How well do first-principles methods describe GdFe(CN)6·4H2O (Cmcm)?

Volume
- calculated, r2SCAN+rVV10: 12.02 Å³/atom
- expt.: 12.37 Å³/atom (173 K, diffraction)